Computed values

With LAK, we obtain for 27R-SiC (ε_biax = +3% in the (0001) plane) a theoretical lowest direct bandgap of 3.986 eV. When unstrained SiC (cubic, F-43m) is measured, the smallest direct gap is 6.0 eV (300 K). With LDA (VWN), we obtain for YIn2N3 in C2/c a theoretical lowest direct bandgap of 1.022 eV. With rev-vdW-DF2, we obtain for WMoSeSTe2 in P3m1 (+1.6% uniaxial strain along [11-20]) a theoretical lowest direct bandgap of 0.784 eV. Calculations on Y2OTe2 in P-6m2 with HSE yield a theoretical lowest direct bandgap of 1.639 eV. With revPBE, we obtain for Y2ScAlN4 in R-3m a theoretical lowest direct bandgap of 1.372 eV. With HSE06@PBE, we obtain for Zn2SSe in P3m1, No. 156 a theoretical lowest direct bandgap of 2.335 eV. Calculations on 3R-CuInO2 (ε_biax = -1% in the (0001) plane) with PBEsol+U yield a theoretical lowest direct bandgap of 1.389 eV. With GGA-PBEsol, we obtain for lead scandium niobium oxide (Pb2ScNbO6) in Amm2, No. 38 a theoretical lowest direct bandgap of 2.682 eV. In the lab, Pb2ScNbO6 (alloy, Pm-3m) shows a band gap of 3.2 eV (optical absorption edge). With HSE, we obtain for macedonite (PbTiO3) (cell parameters taken from BaTiO3) a theoretical lowest direct bandgap of 3.575 eV. Calculations on indium chloride (InCl) in Cmcm, No. 63 (under uniaxial strain of -1.2% in the [010] direction) with r²SCAN yield a theoretical lowest direct bandgap of 1.272 eV. With SCAN, we obtain for an isolated sheet of magnesium tin oxide (Mg3SnO4) a theoretical lowest direct bandgap of 2.782 eV. Calculations on CdI2-type SnSe2 (+1.5% uniaxial deformation along [11-20], cell otherwise fixed) with rSCAN yield a theoretical lowest direct bandgap of 1.036 eV. In experiments on unstrained SnSe2 (CdI2 type, P-3m1), the smallest direct gap is 1.62 eV (single crystal, 300 K, forbidden direct transitions, optical absorption edge). With vdW-DF, we obtain for magnesium iodide (MgI2) in R-3m, No. 166 (ε_biax = -2.4% in the (0001) plane) a theoretical lowest direct bandgap of 3.857 eV. With HSE06@PBE, we obtain for Ge2SiN4 in P21/m (+2% uniaxial strain along [100], other dimensions held) a theoretical lowest direct bandgap of 4.039 eV. Calculations on scheelite SrWO4 in I41/a, No. 88 (ε_biax = -1.5% in the (001) plane) with HSE06@PBE yield a theoretical lowest direct bandgap of 6.285 eV. With DFT-LDA, we obtain for an isolated sheet of WSeTe (uniaxially strained by +2.25% along a shortest lattice vector, transverse dimensions unchanged) a theoretical lowest direct bandgap of 1.401 eV. With GGA-PBEsol, we obtain for Mg3S2Se in P-3m1 (+1% biaxial strain in the (11-20) plane) a theoretical lowest direct bandgap of 2.729 eV. Calculations on scandium indium nitride (Sc3InN4) in R-3m, No. 166 (under uniaxial strain of +2.4% in the [0001] direction) with GGA-PBE yield a theoretical lowest direct bandgap of 1.538 eV. Calculations on cesium mercury sulfide (Cs2HgS2) in Pbam, No. 55 (ε_biax = -2.4% in the (010) plane) with GGA-PBEsol yield a theoretical lowest direct bandgap of 2.222 eV. With revPBE, we obtain for α-GeTe (ε_biax = -0.75% in the (0001) plane) a theoretical lowest direct bandgap of 0.872 eV. With rSCAN, we obtain for copper scandium gallium oxide (Cu2ScGaO4) in P-3m1, No. 164 a theoretical lowest direct bandgap of 1.992 eV. With HSE, we obtain for MgZnO2 in Pmc21 (+1% uniaxial strain along [100]) a theoretical lowest direct bandgap of 3.842 eV. As measured, MgZnO2 (alloy, P63mc) has a band gap of 4.5 eV (film). Calculations on an isolated sheet of indium telluride (InTe) (+2% in-plane biaxial strain) with GGA-PBE yield a theoretical lowest direct bandgap of 1.095 eV. Calculations on willemite-II Si3N4 in I-43d (at 20 GPa) with PW91 yield a theoretical lowest direct bandgap of 4.448 eV. Experimentally, Si3N4 (γ, spinel, Fd-3m) at ambient pressure has a band gap of 5.05 eV. Calculations on beryllium palladium fluoride (BePdF6) in R-3, No. 148 (ε_biax = -1.2% in the (0001) plane) with HSE06@PBE yield a theoretical lowest direct bandgap of 3.669 eV. Calculations on rock-salt ScN in Fm-3m with HSEsol yield a theoretical lowest direct bandgap of 1.948 eV. Experiment gives it a smallest direct gap of 2.1 eV (rock-salt). Calculations on lead indium tantalum oxide (Pb2InTaO6) in I4/m, No. 87 with HSE06@PBE yield a theoretical lowest direct bandgap of 3.484 eV. Calculations on SnPbCd2Zn4Te8 in Pm (+2.4% biaxial strain in the (010) plane, other dimensions held) with HSE06@PBE yield a theoretical lowest direct bandgap of 1.837 eV. Calculations on PbBi2HfO6 in R3 (on the lattice of PbBi2TiO6) with DFT-LDA yield a theoretical lowest direct bandgap of 2.127 eV. Calculations on In4P2AsSb in P-4m2, No. 115 (ε_biax = +1.5% in the (001) plane) with HSE yield a theoretical lowest direct bandgap of 0.411 eV. Calculations on ScTaO4 in Cmmm (-3% biaxial strain in the (100) plane, other dimensions held) with GW (G₀W₀@PBE) yield a theoretical lowest direct bandgap of 4.168 eV. With HSE, we obtain for SnSi4C5 in P3m1 (-2.4% biaxial strain in the (0001) plane) a theoretical lowest direct bandgap of 3.037 eV.